Within PBEsol, Sr2ScNbO6 (space group #87) (+3% [100] uniaxial strain, lateral dimensions fixed) (remark: doubtful: the result may have an error that comes from the set-up or the analysis) is found to have a mean electron mass of 0.76 m_e. L12 Pd3Fe (space group #221) was studied in r2SCAN, where its density of states within about 0.2 eV of the Fermi level equals 0.618 states/eV per atom, its mean Fermi velocity equals 3.874 10⁵ m/s, its spin polarisation near the Fermi level equals -48.47 % and its largest spin moment on one atom equals 3.504 μB. When it is measured, the ordered moment is 2.73 μB (ordered AuCu3 type, for Fe). Within PBE, elemental gallium-II (space group #220) (under biaxial strain of -1% in the (111) plane) is found to have a density of states within about 0.2 eV of the Fermi level of 0.427 states/eV per atom, an energy relative to the unstrained cell of 0.394 meV/atom and a mean in-plane stress, positive in tension of -0.526 GPa. GaSnC2 (space group #166) (at a pressure of 7.5 GPa) was studied in PBE, where its volume equals 11.7 Å³/atom. Within PBE0@PBE, hexagonal lanthanum oxysulphide (space group #164) is found to have a calculated smallest direct gap of 5.567 eV. Within rev-vdW-DF2, Sb2Te3 (space group Immm) (at 2 GPa) (remark: doubtful) is found to have a density of states within about 0.2 eV of the Fermi level of 0.638 states/eV per atom and an enthalpy relative to the R-3m structure of 92.85 meV/atom. Within PBE+D3(BJ), MgZnCu (space group #74) (+3.6% [100] uniaxial strain, lateral dimensions fixed) (remark: doubtful) is found to have an energy relative to the unstrained cell of 10.41 meV/atom. Within PBE, Hg2SSe (space group P3m1) is found to have a volume of 28.9 Å³/atom. ordered Sn0.5Si0.5O2 (space group #14) (under biaxial strain of -1.2% in the (001) plane) was studied in HSE06@PBE, where its calculated band gap equals 4.23 eV. ScGe2SbTe5 (space group #156) (under biaxial strain of -2% in the (0001) plane) was studied in rev-vdW-DF2, where its lattice constant a equals 4.131 Å, its lattice constant c equals 17.32 Å, its density equals 6.163 g/cm³, its mean distance to the nearest neighbour equals 2.912 Å, its shortest distance from Sb to its first shell of neighbours equals 2.958 Å and its longest distance from Sb to its first shell of neighbours equals 3.253 Å. Within SevenNet-0+D3(BJ) (machine-learned potential), rutile (titanium(IV) oxide) is found to have an energy of formation of -3.09 eV/atom. As measured, TiO2 (P42/mnm) has a formation enthalpy of -225 kcal/mol (rutile, 298 K). Ba2RuTaO6 (space group P4/mmm) was studied in PBEsol, where its energy of formation equals -2.54 eV/atom. In2SeS (space group P63mc) (at 4 GPa) was studied in PBE+D3, where its volume equals 25.6 Å³/atom. Within HSE06@PBE, ordered Hg0.2Zn0.8S0.6Se0.4 (space group #8) is found to have a calculated band gap of 1.12 eV. alpha-gallium sesquioxide (space group #167) was studied in HSE06@PBE, where its calculated band gap equals 4.43 eV. In experiments on it, the band gap is 5.1 eV (α, corundum). Within SCAN, Al2RuFeO6 (space group #12) (remark: doubtful: it includes the strain energy of another functional's geometry) is found to have an energy of formation of -1.32 eV/atom. Within PBEsol, an isolated sheet of ordered Hf0.5Zr0.25Ti0.25S2 is found to have an electron affinity of 5.58 eV. In4O4TeSe (space group #65) was studied in SevenNet-l3i5 (machine-learned potential), where its shear modulus (Hill average) equals 13.53 GPa, its Young's modulus (Hill average) equals 38.29 GPa, its Poisson's ratio (Hill average) equals 0.415, its longitudinal speed of sound in a polycrystal equals 3.579 km/s, its transverse speed of sound in a polycrystal equals 1.365 km/s and its elastic Debye temperature equals 180.4 K. Within PBE0, ordered GeS0.25Se0.75 (space group #6) is found to have a calculated smallest direct gap of 2.284 eV. V4CN3 (space group Pm-3m) (-3.6% uniaxial strain along [001]) was studied in GFN1-xTB (tight binding), where its volume equals 8.3 Å³/atom. Within r2SCAN+rVV10, ordered Mo0.75W0.25Se2 (space group #44) is found to have a volume of 20.7 Å³/atom. Within WC, RbAuSe (space group #63) (remark: doubtful: it relaxed to a cell whose proportions differ from the given one's by over 8%) is found to have an energy of formation of -0.67 eV/atom. NbP (space group P63/mmc) (started as wurtzite) was studied in r2SCAN (remark: doubtful), where its mean Fermi velocity equals 4.539 10⁵ m/s. Within PBEsol, TiGe3O8 (space group #12) (+2% biaxial strain parallel to (010), zero out-of-plane strain) is found to have a mean electron mass of 1.12 m_e.